Simulation summary

* rhombohedral Bi2Se3: GW (G₀W₀@PBE) calculated E_g 0.40 eV [expt.: band gap 0.27 eV (tetradymite, 298 K)]
* Al3 In1 [I4/mmm], under biaxial strain of +2% in the (001) plane: LDA (remark: doubtful: the k-mesh, or the interpolation on it, may be too coarse; without LO-TO splitting) highest optical phonon frequency at Γ 249 cm⁻¹
* C1 N1 Ta1 Ti1 [P4/mmm]: LAK electronic density of states near the Fermi level (within about 0.2 eV) 0.365 states/eV per atom, mean Fermi speed 7.748 10⁵ m/s
* Al2 In2 O3 S3 [R3], under 10 GPa: PBE change in cell volume -8.572 %
* GeC [P3m1], -3% biaxial strain in the (0001) plane: r2SCAN (remark: without LO-TO splitting) highest optical phonon frequency at Γ 818 cm⁻¹
* Ge3 N4 [I-43d]: PBE a-axis length 6.897 Å, calculated density 5.545 g/cm^3, mean NN distance 1.872 Å [expt.: Ge3 N4 (phase not stated): density 5.25 g/cm³ (300 K)]
* MnFe2NiB2 [Fmm2]: PET-OMat-S (machine-learned potential) bulk elastic modulus 222 GPa
* 2H-WSSe: LDA cell volume per atom 18.2 Å³/atom
* AgAl3 [P4/mmm], -2% biaxial strain in the (001) plane: PBEsol direction-averaged in-plane stress σ_ip (positive for tension) -4.171 GPa
* half-Heusler YAuSn [F-43m]: MACE-MPA-0 (machine-learned potential) cell volume per atom 25.6 Å³/atom [expt.: YAuSn (P63mc): volume 22.87 Å³/atom (diffraction)]
* Al2 S1 Se1, freestanding sheet: PET-OMat-S+D3(BJ) (machine-learned potential) mean 2D Young's modulus 74.47 N/m
* Cs2PtH3F3 [Fmm2]: PBEsol hole eff. mass (directional harmonic avg.) 2.839 m_e, shear modulus (VRH average) 7.22 GPa, Young's modulus (Voigt–Reuss–Hill average) 18.98 GPa, Voigt-Reuss-Hill Poisson ratio ν_VRH 0.314, polycrystalline longitudinal sound velocity 2.284 km s⁻¹
* C6 Si5 Ta1 [P3m1]: GFN1-xTB (tight binding) bulk elastic modulus 188 GPa
* Mn2 Pb3 Rh2 Sb1 [Pm]: RPBE electronic density of states near the Fermi level (within about 0.4 eV) 0.562 states/eV per atom, highest spin moment of any atom 3.577 Bohr magnetons
* Ge3 Si11 [Imm2], +3% axial strain in the [100] direction: GFN1-xTB (tight binding) energy relative to the unstrained structure 6.853 meV per atom, uniaxial stress (tension positive) 3.198 GPa
* As2 S3, freestanding sheet, uniaxial ΔL/L_0 = -1% along the in-plane direction orthogonal to a shortest lattice vector: PBEsol ionisation energy 5.75 eV
* In4Se3S [P3m1], +4.5% shear strain between [11-20] and [0001]: rev-vdW-DF2 energy relative to the unstrained structure 1.369 meV per atom, shearing stress 0.318 GPa
* Br1 Sb1 Se1 [Pnma]: PBE+D3 cell volume per atom 29.8 Å³/atom
* N2 Si1 Zn1 [P-6m2]: PBE+D3 electronic density of states near the Fermi level (within about 0.2 eV) 0.273 states/eV per atom, mean Fermi speed 5.109 10⁵ m/s
* Ge7 Ni16 Ti6 [Fm-3m], under biaxial strain of +3.6% in the (110) plane: r2SCAN calculated E_g 0.00 eV
* Al3 In1 O6 [R32], R3 configuration, 38% heteroatomic pairs: MACE-MPA-0 (machine-learned potential) bulk elastic modulus 208 GPa
* Bi2 Fe1 O6 Sc1 [R3]: SevenNet-0 (machine-learned potential) elastic modulus C44 37.85 GPa, Voigt-Reuss-Hill Poisson ratio ν_VRH 0.285, polycrystalline longitudinal sound velocity 4.174 km s⁻¹, isotropic aggregate V_S 2.289 km s⁻¹, Debye temperature Θ_D from the average sound velocity 319.5 K
* Ga1 Na1 Se1 Te1 [P6_3mc]: SevenNet-0 (machine-learned potential) (remark: doubtful: it includes the strain energy of another functional's geometry) E_form -0.20 eV atom⁻¹
* Co3 Ni4 Sn4 [P3m1]: LDA magnetic moment 0.00 μB per atom
* Ge1 Mn1 Rh1 [P-62m]: WC electronic density of states near the Fermi level (within about 0.2 eV) 0.485 states/eV per atom, electron spin polarization in an energy window around E_F -45.32 %, highest spin moment of any atom 3.739 Bohr magnetons
* SnCdSe2, sheet: vdW-DF-cx (remark: doubtful) electron affinity χ 4.07 eV
* Co2NiCu2 [R3m], -1% biaxial strain in the (0001) plane: PBEsol cell volume per atom 10.6 Å³/atom
* sinoite (Si2N2O), under 10 GPa: revPBE+D3 electron band mass 0.61 m_e
* fluorite-type PtSn2: PBEsol bulk elastic modulus 108 GPa
* CaMg2Cl6, sheet: PBE calculated E_g 5.60 eV
* Te1 V1 [Cmcm]: PBEsol a-axis length 4.206 Å, b lattice parameter 7.217 Å, lattice parameter c 5.463 Å, calculated density 7.151 g/cm^3, mean NN distance 2.753 Å
* Si1 Sn1 [P6_3mc]: CHGNet 0.3.0 (machine-learned potential) (remark: without LO-TO splitting) highest optical phonon frequency at Γ 299 cm⁻¹